Simulation summary

Calculations on HfTaNi$_{4}$Si$_{4}$ (Cmmm, no. 65) (pressure: 5 GPa) with DFT-PBEsol yield a volume of 12.6 Å³/atom. With DFT (LDA), we obtain for ScZrCu4Ga2 (P-6m2) (remark: doubtful: it includes the strain energy of another functional's geometry) a formation energy of -0.38 eV/atom. Calculations on SiGe$_{4}$C (P3m1, no. 156) (pressure: 1.5 GPa) with PET-OMat-S (machine-learned potential) yield a lowest optical phonon at the zone centre (negative if imaginary) of 61.42 cm⁻¹. Calculations on InGa$_{3}$P$_{2}$Bi$_{2}$ (Pm, no. 6) with AM05 (remark: doubtful: it includes the strain energy of another functional's geometry) yield a formation energy of -0.03 eV/atom. Calculations on Ga$_{4}$Al$_{3}$As$_{3}$Sb$_{4}$ (R3m, no. 160) with SOGGA11 yield a lowest optical phonon at the zone centre (negative if imaginary) of -60.93 cm⁻¹. With DFT-PBEsol, we obtain for CsLiCdSe2 (I-4m2) a volume of 27.6 Å³/atom. Calculations on Cu$_{2}$Ag (P$\bar{3}$m1, no. 164) with MS-PBEl yield a formation energy of 0.13 eV/atom. Calculations on magnesium thioindate (MgIn$_{2}$S$_{4}$) (I$\bar{4}$2m, no. 121) with DSH yield a computed band gap of 3.48 eV. With DFT-HSE06, we obtain for ordered Sc$_{0.75}$Al$_{0.25}$N (Pm$\bar{3}$m, no. 221) a volume of 10.7 Å³/atom. With DFT-r2SCAN, we obtain for BeCd$_{3}$Se$_{4}$ (I$\bar{4}$2m, no. 121) (at the lattice parameters of BeZn$_{3}$Se$_{4}$) (remark: without LO-TO splitting) a highest zone-center phonon of 601 cm-1. With SOGGA11-X, we obtain for Ga$_{6}$N$_{2}$PAs$_{3}$ (P3m1, no. 156) a computed band gap of 1.02 eV. With r2SCAN+rVV10, we obtain for Sn$_{5}$S$_{2}$SeTe$_{2}$ (C2/m, no. 12) a formation energy of -0.37 eV/atom. Calculations on NbRhSn (F$\bar{4}$3m, no. 216) with PBEsol on HSE06 bands + spin-orbit coupling yield an electron mobility at 300 K (mean over directions) of 712.1 cm²/(V s), an electron mobility at 300 K (along the stress) of 712.1 cm²/(V s), an electron mobility at 300 K (across the stress, on average) of 712.1 cm²/(V s), a hole mobility at 300 K (mean over directions) of 176.2 cm²/(V s), a hole mobility at 300 K (along the stress) of 176.2 cm²/(V s) and a hole mobility at 300 K (across the stress, on average) of 176.2 cm²/(V s). Calculations on ordered Ba$_{0.5}$Ca$_{0.5}$Te (P4/mmm, no. 123) with r2SCAN0 yield a computed band gap of 3.23 eV. Calculations on Al4NP3 (Amm2) with PET-OMat-S+D3(BJ) (machine-learned potential) yield an elastic Debye temperature of 563.5 K. With DFT-HSE06, we obtain for Na2AcYS4 (P2/m) (at 3 GPa) a longest distance from Y to its first shell of neighbours of 2.772 Å and a change in volume of -6.291 %. Calculations on Na4InI5 (Immm) with DFT-r2SCAN yield a formation energy of -1.39 eV/atom. Calculations on cesium hexabromotungstate(V) (CsWBr$_{6}$) (R$\bar{3}$m, no. 166) (ε$_{biax}$ = +3% in the (0001) plane) with DFT-HSE06 (remark: without LO-TO splitting) yield a highest zone-center phonon of 231 cm-1. Calculations on wurtzite magnesium selenide (P6$_{3}$mc, no. 186) with PET-OMat-S (machine-learned potential) yield a volume of 27.0 Å³/atom. Calculations on ZrPt2Se4Te2 (P-3m1) with rVV10 yield a formation energy of -0.65 eV/atom. With DFT-PBEsol, we obtain for AgTlI$_{2}$ (I4/mcm, no. 140) (pressure: 2 GPa) a volume of 29.7 Å³/atom. In the lab, AgTlI2 (I4/mcm) at ambient pressure shows a volume of 33.30 Å³/atom (diffraction). Calculations on Zr2N2O (I4/mmm) with SevenNet-0+D3(BJ) (machine-learned potential) yield an elastic constant C44 of 10.27 GPa, a Poisson's ratio (Hill average) of 0.413, a longitudinal speed of sound in a polycrystal of 6.280 km/s, a transverse speed of sound in a polycrystal of 2.421 km/s and an elastic Debye temperature of 311.9 K. Calculations on Zr$_{2}$N (Pnnm, no. 58) with WC yield a density of states within about 0.4 eV of the Fermi level of 0.531 states/eV per atom. Calculations on MnFe$_{2}$Ni (I4/mmm, no. 139) with r2SCAN-L yield a magnetic moment of 1.29 μB/atom. Calculations on ordered In$_{0.8}$Ga$_{0.2}$P (I$\bar{4}$, no. 82) (uniaxial strain ∥ [100]: -4.5%) with DFT-r2SCAN yield an energy relative to the unstrained cell of 11.57 meV/atom and a uniaxial stress, positive in tension of -3.188 GPa. Calculations on Hg$_{3}$CdS$_{2}$Se$_{2}$ (Cmm2, no. 35) with WC (remark: doubtful: it includes the strain energy of another functional's geometry) yield a formation energy of -0.27 eV/atom. With r2SCAN+rVV10, we obtain for Zr2TeSe6 (C2/m) a mean distance from the Zr site to its 6 nearest neighbours of 2.702 Å. Calculations on boron monophosphide (BP) (R$\bar{3}$m, no. 166) with DFT (LDA) yield a volume of 11.4 Å³/atom. Experiment gives BP (F-43m) a volume of 11.68 Å³/atom (diffraction). Calculations on GaB$_{4}$As$_{3}$PSb (P1, no. 1) (uniaxial strain ∥ [100]: -0.8%) with SevenNet-l3i5 (machine-learned potential) yield a volume of 15.5 Å³/atom. Calculations on Hf$_{2}$WN$_{3}$ (Immm, no. 71) with DFT-HSE06 (remark: without LO-TO splitting) yield a highest zone-center phonon of 569 cm-1. With PBEsol+SOC, we obtain for Li3UO4 (I4/mmm) (+1% uniaxial strain along [100]) a magnetic moment of 0.10 μB/atom. With HLE16, we obtain for K2SrSnS4 (I-42m) (-3% biaxial strain in the (001) plane) a mean electronic relative permittivity of 3.776, a long-wavelength refractive index (mean over directions) of 1.943 and a birefringence (extraordinary less ordinary index) of 0.099.